With v2-sregTM, we obtain for 3R-MoS2 (space group R3m, #160) ([1-100]–[0001] shear strain: +1.5%) (remark: doubtful) a CBM effective mass of 0.64 mₑ. When MoS2 (P63/mmc) is measured, the electron mass is 0.85 m_e (approximate, electron-doped surface layer, density of order 1e13 cm-2, ARPES).

Calculations on BPt6Zr2 (space group Fm-3m, #225) with AM05 yield an average volume per atom of 15.3 A^3/atom.

With GGA-PBEsol, we obtain for AlBiO3 (space group C2/m, #12) ((001) biaxial strain, ε = +1%) a median ħω of optical transitions of 6.144 eV, an energy difference ΔE with respect to the unstrained lattice of 1.086 meV per atom and a ⟨σ∥⟩ (tension positive) of 1.695 GPa.

With r²SCAN, we obtain for Ag2AuBi4 (space group C2/m, #12) (remark: without LO-TO splitting) a highest Γ-point phonon frequency of 117 cm-1.

Calculations on Mg2Se4Si (space group P-3m1, #164) with SOGGA yield a CBM effective mass of 0.19 mₑ.

Calculations on Cd4S2SeTe (space group P3m1) (-3% uniaxial strain along [0001]) with r²SCAN (remark: without LO-TO splitting) yield a highest Γ-point phonon frequency of 291 cm-1.

With GW (G0W0@r2SCAN), we obtain for C14H20MnN2O10 (space group P-1) a computed band gap of 4.90 eV.

Calculations on Cl (space group Cmce, #64) (uniaxial strain ε = +0.75% along [100]) with HSE06+D3 yield a computed minimum direct energy gap of 4.386 eV, an energy difference ΔE with respect to the unstrained lattice of -0.077 meV per atom and an applied uniaxial stress (σ > 0 for tension) of 0.052 GPa.

With r²SCAN, we obtain for KOsAlH6 (space group P312) a formation enthalpy of -0.29 eV/atom.

With r²SCAN, we obtain for IrTi (space group P4/mmm, #123) ([001] axis strained by -2.4%, remaining dimensions unchanged) an average distance from each atom to its closest neighbor of 2.676 Å, a distance from iridium to the closest atom in its first coordination shell of 2.676 Å and a longest Ir bond length in the first coordination shell of 2.920 Å.

Calculations on Br6Cs2Ta (space group Fm-3m, #225) with SevenNet-l3i5 (machine-learned potential) yield a GH of 3.34 GPa, a Hill Young's modulus EH of 8.90 GPa, a second-order elastic constant C11 of 11.97 GPa, a second-order elastic constant C12 of 7.15 GPa, a second-order elastic constant C44 of 4.16 GPa and a Voigt-Reuss-Hill Poisson ratio ν_VRH of 0.331.

Calculations on YVO3 (space group Pm-3m) with PBEsol+U+SOC (remark: doubtful) yield a net magnetization of 0.09 μB per atom.

Calculations on Hf2N3W2 (space group Imm2, #44) ((010) biaxial strain, ε = -1%) with r²SCAN yield a cell parameter a of 4.331 Å, a cell parameter along the b axis of 4.424 Å, a length of lattice vector c of 8.594 Å, a theoretical density of 15.46 g cm⁻³, an average distance from each atom to its closest neighbor of 2.151 Å and a distance from tungsten to the closest atom in its first coordination shell of 2.125 Å.

With optPBE-vdW, we obtain for AsCdSbSn (space group Cc, #9) an average volume per atom of 33.1 A^3/atom.

Calculations on BaCu4As2 (space group R-3m) with PET-OMat-S (machine-learned potential) yield an average volume per atom of 18.2 A^3/atom. As measured, BaCu4As2 (R-3m) has a volume of 18.09 Å³/atom (diffraction).

Calculations on RuN4 (space group P-1) with HSE yield a formation enthalpy of 0.61 eV/atom.

Calculations on At3P (space group R-3, #148) with vdW-DF2 (remark: doubtful: it relaxed to a cell whose proportions differ from the given one's by over 8%) yield a formation enthalpy of -0.21 eV/atom.

With GGA-PBEsol, we obtain for hexagonal FeGe (space group P6/mmm) an average volume per atom of 13.9 A^3/atom. Measurements on FeGe (P213) find a volume of 12.89 Å³/atom (diffraction).

With mBEEF, we obtain for C10H4O2Se4 (space group P-1, #2) (remark: doubtful: it includes the strain energy of another functional's geometry) a formation enthalpy of -0.10 eV/atom.

With GGA-PBEsol, we obtain for Au2Al2SeS3 (space group C2) (remark: doubtful) a CBM effective mass of 0.27 mₑ.

Calculations on Al5CoNbTi3 (space group P4mm, #99) (uniaxial strain ε = -3% along [001]) with r²SCAN yield a cell parameter a of 2.839 Å, a length of lattice vector c of 18.64 Å, a theoretical density of 4.758 g cm⁻³, an average distance from each atom to its closest neighbor of 2.699 Å, a distance from cobalt to the closest atom in its first coordination shell of 2.436 Å and a longest Co bond length in the first coordination shell of 2.439 Å.

With HSE, we obtain for C5NbZr5 (space group C2/m, #12) (uniaxial strain ε = +1.5% along [001]) an average volume per atom of 13.7 A^3/atom.

Calculations on Ge2LaPt2Ti (space group P-3m1, #164) with SevenNet-l3i5 (machine-learned potential) yield a GH of 24.96 GPa, a Hill Young's modulus EH of 69.86 GPa, a second-order elastic constant C11 of 188.1 GPa, a second-order elastic constant C12 of 124.9 GPa, a second-order elastic constant C13 of 82.66 GPa and a second-order elastic constant C33 of 129.8 GPa.

With SevenNet-0 (machine-learned potential), we obtain for N3Ti4 (space group I4/mmm, #139) (10 GPa) an average volume per atom of 10.5 A^3/atom.